| crystal | symmetry | system | theory | remark | result | experimental value |
|---|---|---|---|---|---|---|
| ZnSn<sub>3</sub>O<sub>4</sub> | P4mm, tetragonal | - | optB88-vdW | - | V/N 17.8 Å3/atom | - |
| Ti<sub>4</sub>Cr<sub>2</sub>AlSn<sub>4</sub> | Immm, orthorhombic | - | PBE | - | largest single-site spin moment (m<sub>max</sub>) 2.570 Bohr magnetons | - |
| TaMnB<sub>4</sub> | R3m, rhombohedral | +2% biaxial strain parallel to (0001), zero out-of-plane strain | PBEsol | - | density of states within about 0.2 eV of the Fermi energy 0.403 states/eV per atom; DOS spin polarization near E<sub>F</sub> 16.45 %; largest single-site spin moment (m<sub>max</sub>) 1.456 Bohr magnetons; E<sub>strain</sub> 12.41 meV atom⁻¹; direction-averaged in-plane stress σ<sub>ip</sub> (positive for tension) 11.98 GPa | - |
| ScInAl<sub>4</sub>N<sub>6</sub> | Cm, monoclinic | -1.5% (001) biaxial strain | PBE | - | d<sub>max</sub> from N to its first coordination shell 2.205 Å; strain perpendicular to the (001) plane 1.133 % | - |
| Cu3Au-type HfRh<sub>3</sub> | - | pressure: 4 GPa | RPBE | - | V/N 15.4 Å3/atom | HfRh3 (Pm-3m) at ambient pressure: volume = 14.96 Å³/atom (diffraction) |
| ordered CdS<sub>0.75</sub>Te<sub>0.25</sub> | Cm, monoclinic | pressure: 4 GPa | LDA | - | V/N 24.9 Å3/atom | - |
| AgNaBr2 | R-3m | - | HSE06@PBE | - | theoretical bandgap energy 3.45 eV | - |
| Au<sub>2</sub>CuSn<sub>3</sub> | P-3m1, trigonal | under uniaxial strain of +0.75% in the [0001] direction | PBE | - | theoretical bandgap energy 0.00 eV | - |
| WMoSSe3 | Cm | - | HSE06 | - | theoretical smallest valence-to-conduction band gap at the same k-point 1.657 eV | - |
| WO<sub>2</sub> | P2<sub>1</sub>/c, monoclinic | - | PBE | - | ΔH<sub>f</sub> -1.60 eV/atom | formation enthalpy = -570 kJ/mol (298 K) |
| TiTaGe<sub>2</sub>Si<sub>2</sub> | C2, monoclinic | - | r2SCAN | doubtful: it includes the strain energy of another functional's geometry | ΔH<sub>f</sub> -0.35 eV/atom | - |
| MoReS<sub>4</sub> | Pm, monoclinic | +3% (001) biaxial strain | PBE+D3(BJ) | - | d<sub>max</sub> from Mo to its first coordination shell 2.458 Å; strain perpendicular to the (001) plane -2.419 % | - |
| Mn<sub>2</sub>AsCl | P3m1, trigonal | - | PBEsol | not the ground state | ΔH<sub>f</sub> 0.17 eV/atom | - |
| MnFePt<sub>2</sub> | Pmmm, orthorhombic | - | PBE | - | V/N 14.2 Å3/atom | - |
| ordered Sn<sub>0.5</sub>Ge<sub>0.5</sub> | I-4m2, tetragonal | under uniaxial strain of +2% in the [110] direction | PET-MAD-S 1.6 (machine-learned potential) | - | E<sub>strain</sub> 2.604 meV atom⁻¹; uniaxial stress (tension positive) 1.788 GPa | - |
| ZnSnO<sub>3</sub> | C2/m, monoclinic | under uniaxial strain of -2% in the [010] direction | PBE | - | effective mass of electrons 0.17 m0 | - |